Calculated properties

| compound | space group | system | functional | result | lab value |
|---|---|---|---|---|---|
| Cl3HfI3Mg | R3, No. 146 | - | r²SCAN+rVV10 | mass density 4.41 g/cm³; E_hull (compound itself excluded from the hull) 40 meV per atom; cohesion energy 3.72 eV atom⁻¹ | - |
| Bi4Pb3Pd3(103) | I422, No. 97 | - | r²SCAN+rVV10 | specific surface energy 0.7 J/m2 | - |
| Pd5Ga2Ge | Pbam | - | r²SCAN | shear modulus 36 GPa; elastic modulus 100 GPa | - |
| HfFe6Ga6 | Immm | double counting: fixed, kelvin: 600 | r²SCAN+DMFT at 600 K with a fixed double counting, paramagnetic | theoretical paramagnetic-phase band gap from dynamical mean-field theory 0.0 eV; maximum persistent local magnetic moment along one axis in the paramagnetic state (DMFT) 1.45 μ_B; max. local √⟨m_z²⟩ (DMFT) 2.16 μ_B | - |
| brownmillerite dicalcium aluminate | - | - | HSE | mean atomic volume 11 Å³ per atom | - |
| InNa4O(311) | F-43m, No. 216 | - | r²SCAN | specific surface energy 0.2 J/m2 | - |
| BiHf2(001) | I4/mmm, No. 139 | - | r²SCAN+rVV10 | workfunction 3.5 eV | - |
| S4SiSr2 | P21/m, No. 11 | - | G0W0@r²SCAN | G0W0-corrected r2SCAN minimum direct band gap 4.95 eV; ΔEg (direct minus fundamental, G0W0 from r²SCAN) 0.13 eV | band gap 4.35 eV (monoclinic P21/m, powder, diffuse reflectance) |
| C2Hf8N8Ra | P2/m, No. 10 | - | r²SCAN | heat of formation -1.7 eV atom⁻¹ | - |
| B8CuF32GdMg2 | P-1, No. 2 | - | r²SCAN+rVV10 | mass density 3.29 g/cm³; E_hull (compound itself excluded from the hull) 43 meV per atom; cohesion energy 5.27 eV atom⁻¹ | - |
| ordered Hf0.25Zr0.75C | Cmmm, No. 65 | - | r²SCAN | mean atomic volume 13 Å³ per atom | - |
| Gd4Sb3 | I-43d | - | r²SCAN+rVV10 | magnetic moment 4.4 Bohr magnetons per atom | - |
| lead(II) iodide | P63/mmc, No. 194 | - | HSE06+D3 | theoretical direct band gap 2.88 eV; theoretical Eg^SOC 2.01 eV; mass density 6.41 g/cm³; E_hull (compound itself excluded from the hull) 83 meV per atom | PbI2 (P-3m1): band gap 2.6 eV (300 K), band gap 2.34 eV (298 K); PbI2 (hexagonal, layered, P-3m1): density 6.2 g/cm³ |
| NaBa2La2Zn12 | I4/mmm | - | r²SCAN+rVV10 | mean atomic volume 24 Å³ per atom | - |
| OSc3 | P-3m1, No. 164 | - | SCAN | mean atomic volume 19 Å³ per atom | - |
| AlGa2Ni3(010) | Cmmm, No. 65 | sites: 2 | the study of adsorption in the RPA (on RPBE's orbitals and structures) | ΔE_RPA(top − best non-top site) for CO -0.23 eV | - |
| Ba2Li6MgO6 | R-3, No. 148 | - | r²SCAN | mean atomic volume 13 Å³ per atom | - |
| BeMgP4Si2 | Pc, No. 7 | - | HSEsol | theoretical Eg 2.2 eV | - |
| SrCaMgGeSiO7 | P21 | (001) surface | r²SCAN+rVV10 | ionisation energy I at the semilocal level 3.94 eV; electron affinity (semilocal DFT) -0.69 eV | - |
| Mn2Pt3Sb3Th(031) | Imm2, No. 44 | - | r²SCAN | specific surface energy 1.0 J/m2 | - |
| AgBi12In19O48 | P1, No. 1 | - | r²SCANh | theoretical direct band gap 1.85 eV; mass density 7.77 g/cm³ | - |
| Sc7ZrV7O28(CO4) | Fmm2 | (110) surface | r²SCAN | specific surface energy 0.9 J/m2 | - |
| AlCo2Ni5 | I4/mmm, No. 139 | - | r²SCAN | mean atomic volume 11 Å³ per atom | - |
| F4Fr2Sr | Pbam, No. 55 | - | r²SCAN+rVV10 | mean atomic volume 24 Å³ per atom | - |
| Ba2Cl7Sc | P21, No. 4 | - | r²SCAN | heat of formation -2.7 eV atom⁻¹ | - |
| silicon monoselenide | Cmcm, No. 63 | - | r²SCAN+rVV10 | mean atomic volume 25 Å³ per atom | - |
| GaHgInP4Sn | I-4, No. 82 | - | DD-r²SCANH with spin-orbit coupling | energy by which the lowest direct gap exceeds the band gap with the DD-r2SCANH functional 0.00 eV | - |
| F3InZn | Pm-3m, No. 221 | - | HSE | theoretical Eg 3.6 eV | - |
| CoPtO2 | R-3m | - | two-component LDA | bulk positron lifetime 112 ps | - |
| Ag8AtIn8S7SbTe7 | P1, No. 1 | - | HSEsol | mean atomic volume 29 Å³ per atom | - |
| CuAu5In | P21/m | (10-2) surface | r²SCAN | workfunction 4.8 eV | - |
| Ru15RhSi16 | Fm-3m | - | r²SCAN | bulk elastic modulus 278 GPa | - |